PBEsol gives ScZrNO2 (Imma) a volume of 12.2 Å³/atom. LDA predicts that Ba2Mg2Sb3 (C2/m) (+0.5% uniaxial strain along [001]) has a calculated smallest direct gap of 0.306 eV. r2SCAN gives WMoO6 (P3m1) (P3m1 order with 67% unlike pairs) a formation energy of -2.19 eV/atom. GW (G₀W₀@PBE) gives MgTiCl6 (R-3) a calculated band gap of 3.97 eV. rVV10 predicts that monoclinic benzene (C6H6) (P2_1/c) (at 1 GPa) has a volume of 8.5 Å³/atom. Measurements on C6H6 (P21/c) at ambient pressure find a volume of 8.31 Å³/atom (120 K, diffraction). HSE06 gives VBAsO (P4/nmm) a calculated band gap of 0.00 eV. SG4 gives SrIr2P2 (I4/mmm) (+1.5% uniaxial strain along [110]) a volume of 18.2 Å³/atom. AM05 gives V2RhPd (P4/mmm) (remark: doubtful: it includes the strain energy of another functional's geometry) a formation energy of -0.30 eV/atom. Stillinger-Weber (force field) predicts that Cd3Hg2ZnTe6 (Cm) has a shear modulus (Hill average) of 18.11 GPa, a Young's modulus (Hill average) of 47.82 GPa, a Poisson's ratio (Hill average) of 0.320, a longitudinal speed of sound in a polycrystal of 3.218 km/s, a transverse speed of sound in a polycrystal of 1.656 km/s and an elastic Debye temperature of 172.3 K. r2SCAN gives Rb2SnClBr5 (I4mm) an electron effective mass of 0.39 m_e. PBEsol predicts that PbB2S4 (I422) has a volume of 18.6 Å³/atom. PET-OMat-S (machine-learned potential) gives PtZn2Al (P6_3/mmc) an elastic constant C44 of 33.66 GPa, a Poisson's ratio (Hill average) of 0.327, a longitudinal speed of sound in a polycrystal of 4.417 km/s, a transverse speed of sound in a polycrystal of 2.238 km/s and an elastic Debye temperature of 297.0 K. HSE06 gives Ta3CrW2C3 (P3m1) a formation energy of -0.27 eV/atom. r²SCAN+D3(BJ) gives ZrHf2Se6 (P-31m) a formation energy of -1.57 eV/atom. PBEsol gives BaLa2FeO6 (R-3) (remark: doubtful: the gap is so narrow that the bands may be crossed or inverted) a calculated band gap of 0.03 eV. PBEsol gives CsAuBr2 (P4/nmm) (remark: without LO-TO splitting) a highest zone-center phonon of 171 cm-1. PBEsol predicts that NiAs-type IrSn (+1.5% biaxial strain in the (11-20) plane, other dimensions held) has a calculated band gap of 0.00 eV. HSE06+D3(BJ) predicts that C2H9N5S7 (P-1) has a calculated band gap of 1.45 eV. PBEsol predicts that orthorhombic zinc germanium nitride (Pna2_1) has an electron effective mass of 0.18 m_e. WC predicts that ScAl6GaAs8 (P3m1) (remark: doubtful) has an electron effective mass of 2.47 m_e. PBEsol gives D019 Fe3Ge (P63/mmc) (-3.6% biaxial strain in the (0001) plane) (remark: doubtful) an energy relative to the unstrained cell of 43.85 meV/atom. HSE06+D3 predicts that TiSeS4 (P2/m) (-2.4% biaxial strain in the (100) plane) has a volume of 19.6 Å³/atom. r²SCAN+D3(BJ)-ATM predicts that TiNb3P4 (Pmm2) has a density of states within about 0.2 eV of the Fermi level of 0.477 states/eV per atom. PBEsol gives zinc diphosphide (Pna2_1) (at 20 GPa) an electron effective mass of 0.42 m_e.